Simulation summary

DFT (PBEsol) run on LiIrS2 (space group R-3m) (remark: without LO-TO splitting) finished: ω_max(Γ) = 340 cm⁻¹
B3PW91 run on monoclinic CsAg2TlCl4 (space group P2/m) finished: computed band gap = 3.54 eV
PET-OMat-S (machine-learned potential) run on monoclinic InAgAs2 (space group P2/m) finished: frequency of the lowest Γ-point optical mode (negative values denote imaginary frequencies) = 59.33 cm⁻¹
MACE-MPA-0 (machine-learned potential) run on hexagonal titanium arsenide (space group P-6m2), -1% biaxial strain in the (0001) plane finished: frequency of the lowest Γ-point optical mode (negative values denote imaginary frequencies) = 200.9 cm⁻¹
SevenNet-0 (machine-learned potential) run on orthorhombic Ta2CoP (space group Amm2) (remark: doubtful: it relaxed to a cell whose proportions differ from the given one's by over 8%) finished: modulus of rigidity (Hill average) = 41.97 GPa, Young's modulus E in the Hill approximation = 118.2 GPa, isotropic Poisson ratio (VRH) = 0.408, longitudinal wave speed c_L in a polycrystal = 4.554 km/s, shear sound speed (polycrystalline) = 1.793 km/s, Debye characteristic temperature from elastic data = 248.9 K
DFT (LDA) run on orthorhombic tungsten(VI) dichloride dioxide (space group Pmc21), -3% biaxial strain in the (100) plane finished: frequency of the lowest Γ-point optical mode (negative values denote imaginary frequencies) = -59.60 cm⁻¹
r2SCAN+rVV10 run on trigonal ZrPtSe2Te2 (space group P3m1) finished: lattice parameter along the a axis = 3.872 Å, lattice parameter c = 11.94 Å, density = 7.493 g/cm³, mean NN distance = 2.680 Å
r2SCAN+D3(BJ) run on CdI2-type silicon disulfide (space group P-3m1) finished: lattice parameter along the a axis = 3.272 Å, lattice parameter c = 5.838 Å, density = 2.828 g/cm³, mean NN distance = 2.299 Å, mean Si–neighbor distance (6 nearest neighbors) = 2.299 Å [experiment: SiS2 (orthorhombic, Ibam): density 2.02 g/cm³]
DFT (LDA) run on tetragonal SnSi2 (space group I-4m2) finished: mean atomic volume = 24.3 Å³/atom
PET-OMAD-S (machine-learned potential) run on cubic Mg3Ca (space group Pm-3m) finished: modulus of rigidity (Hill average) = 16.66 GPa, Young's modulus E in the Hill approximation = 42.02 GPa, single-crystal elastic constant C11 = 40.25 GPa, single-crystal elastic constant C12 = 23.82 GPa, single-crystal elastic constant C44 = 26.66 GPa, isotropic Poisson ratio (VRH) = 0.261
BEEF-vdW run on orthorhombic Au2Cd (space group Immm) finished: computed band gap = 0.00 eV
hybrid DFT (HSE06) run on rhombohedral NiPtF6 (space group R-3) finished: computed band gap = 4.44 eV
hybrid DFT (HSE06) run on PdRhIn2 (space group Fm-3m), on the lattice of PdNiIn2 finished: density of states within about 0.2 eV of the Fermi energy = 0.387 states/eV per atom, ⟨v_F⟩ = 8.929 10⁵ m/s
DFT (r2SCAN) run on hexagonal CaCu2Ga3 (space group P6/mmm) finished: density of states within about 0.2 eV of the Fermi energy = 0.235 states/eV per atom
DFT (r2SCAN) run on tetragonal Ca2LaSc (space group P4mm), on the lattice of Ca2LaY finished: density of states within about 0.2 eV of the Fermi energy = 1.305 states/eV per atom, ⟨v_F⟩ = 1.328 10⁵ m/s, Drude ħω_p (rms average over x, y and z) = 1.525 eV, ħω_p,ab = 1.655 eV, c-axis unscreened plasma energy = 1.224 eV, ⟨ρλ⟩ (orientational average) = 46.84 10⁻¹⁶ Ω m²
hybrid DFT (HSE06) run on tetragonal VCr2 (space group I4/mmm) finished: mean atomic volume = 11.6 Å³/atom
PET-MAD-S 1.6 (machine-learned potential) run on trigonal ordered In0.5Al1.5NAs (space group P3m1) finished: formation energy from the elements = -0.51 eV per atom
DFT (r2SCAN) run on hexagonal ScSnN (space group P-6m2) finished: density of states within about 0.2 eV of the Fermi energy = 0.259 states/eV per atom
hybrid DFT (HSE06) run on orthorhombic tellurium dioxide (space group Fdd2), at 15 GPa finished: mean atomic volume = 12.7 Å³/atom [experiment: TeO2 (P41212) at ambient pressure: volume 14.70 Å³/atom (diffraction)]
BEEF-vdW run on rhombohedral Hf3Al2B4 (space group R32), -1.6% uniaxial strain along [1-100] finished: mean atomic volume = 12.4 Å³/atom
DFT (PBEsol) run on orthorhombic ordered Mg0.5Zn1.5OS (space group Pmm2) finished: conduction-band effective mass = 0.27 m_0
DFT (r2SCAN) run on tetragonal ordered Cd0.25Hg0.25Zn0.5Se (space group I-4) finished: conduction-band effective mass = 0.08 m_0
HISS run on beta-ZrSi (space group Cmcm), +1% biaxial strain in the (010) plane (remark: doubtful) finished: ⟨v_F⟩ = 5.554 10⁵ m/s
hybrid DFT (HSE06) run on Ga2Se2Te (space group Immm) (remark: doubtful) finished: density of states within about 0.2 eV of the Fermi energy = 0.170 states/eV per atom